When Fe7Pt8Ni (Cmmm) (biaxial ε∥ = -3%, (001) plane) is calculated with DFT (LDA), the DOS within ~0.4 eV of EF is 1.066 states/eV per atom, the spin polarisation near the Fermi level is -19.74 % and the maximum local spin moment is 2.729 Bohr magnetons.
When Ba4AlFeNb2O12 (Amm2) (uniaxial [010] strain of +3%) is calculated with vdW-DF-cx (remark: doubtful: the gap is so narrow that the bands may be crossed or inverted), the calculated energy gap is 0.1 eV.
When BaPbRu2O6 (I-42m) is calculated with DFT-PBEsol, the DOS within ~0.2 eV of EF is 0.481 states/eV per atom, the spin polarisation near the Fermi level is -15.34 % and the maximum local spin moment is 0.978 Bohr magnetons.
We ran DFT-PBE on Pt2Pd2GeSi3 (Pm) (biaxial ε∥ = -1%, (001) plane) and found that its DOS within ~0.2 eV of EF is 0.298 states/eV per atom, its total energy per atom referenced to zero strain is 2.079 meV/atom and its half-trace of the in-plane stress tensor (compression negative) is -1.965 GPa.
We ran SevenNet-0 (machine-learned potential) on Sn3SiO8 (Pmmm) and found that its volume per atom is 11 Å³/atom.
We ran DFT-PBEsol on SnSiO4 (F-43m) and found that its calculated energy gap is 2.9 eV.
We ran PBE+SOC on Li4SrSe2I2 (P4/mmm) (remark: doubtful: it includes the strain energy of another functional's geometry) and found that its ΔEf is -1.4 eV/atom.
When Ga3AsBi2 (P3m1) is calculated with DFT-PBEsol, the DOS within ~0.2 eV of EF is 0.116 states/eV per atom.
We ran GFN1-xTB (tight binding) on zinc-blende GaAs (F-43m) (+1% uniaxial strain along [111]) and found that its volume per atom is 24 Å³/atom. Experimentally, unstrained GaAs (F-43m) has a volume of 22.59 Å³/atom (diffraction).
When Co2PtNi2 (R-3m) is calculated with EAM (force field), the bulk elastic modulus is 176 GPa.
When TaSbO5 (Amm2) is calculated with DFT-PBEsol, the density ρ is 6.568 g/cm3, the average nearest-neighbor distance ⟨dNN⟩ is 1.930 Å, the cell length a is 3.840 Å, the b lattice parameter is 3.864 Å, the c is 13.04 Å and the mean bond length between the Sb site and its 6 nearest neighbours is 1.985 Å.
We ran GLLB-SC on Hf2ZrTiO8 (I-42m) (uniaxial [100] strain of -0.8%) and found that its calculated energy gap is 5.6 eV.